Simulation summary

We ran r2SCAN+D3(BJ) on AgSb2F12 (P-1, #2) (-1.6% biaxial strain in the (001) plane) and found that its volume is 13.8 Å³/atom. As measured, unstrained AgSb2F12 (P-1) has a volume of 14.65 Å³/atom (diffraction).
When MgCd4S3Se2 (R3m, #160) is calculated with r²SCAN, the lattice constant a is 4.196 Å, the lattice constant c is 51.51 Å, the density is 4.619 g/cm³ and the mean distance to the nearest neighbour is 2.546 Å.
We ran GGA-PBEsol on η2-AlCu (C2/m) and found that its density of states within about 0.2 eV of the Fermi level is 0.206 states/eV per atom.
When TaPt2Se3Te3 (Cm, #8) (at 4 GPa) is calculated with HSE, the calculated band gap is 0.00 eV.
When KNaZnO2 (C2/m, #12) is calculated with MACE-MPA-0 (machine-learned potential), the shear modulus (Hill average) is 26.39 GPa, the Young's modulus (Hill average) is 66.11 GPa, the Poisson's ratio (Hill average) is 0.253, the longitudinal speed of sound in a polycrystal is 4.875 km/s, the transverse speed of sound in a polycrystal is 2.804 km/s and the elastic Debye temperature is 369.6 K.
When Ta2CrOs (P4/mmm) is calculated with r²SCAN, the elastic constant C13 is 165.0 GPa, the elastic constant C33 is 498.1 GPa, the elastic constant C44 is 95.76 GPa, the Poisson's ratio (Hill average) is 0.305, the longitudinal speed of sound in a polycrystal is 5.159 km/s and the transverse speed of sound in a polycrystal is 2.732 km/s.
When Nb2W2S7Te (P3m1, #156) is calculated with GFN1-xTB (tight binding), the lowest optical phonon at the zone centre (negative if imaginary) is -25.96 cm⁻¹.
We ran MACE-MPA-0 (machine-learned potential) on In4Sb3Se (Cmmm) and found that its bulk modulus is 45 GPa.
When C16H8Br2N2O2 (P2_1/c, #14) is calculated with r2SCAN+rVV10, the hole mass (harmonic mean over directions) is 4.164 m_e.
We ran N12-SX on LaClAt2 (R3m) (+2% biaxial strain in the (0001) plane) and found that its calculated band gap is 2.78 eV.
When Mg2ZrCu (I4/mmm, #139) is calculated with PET-OMat-S (machine-learned potential) (remark: without LO-TO splitting), the highest zone-center phonon is 256 cm-1.
We ran GGA-PBEsol on LaNiO6Cl (P312) (remark: not the ground state) and found that its formation energy is -0.90 eV/atom.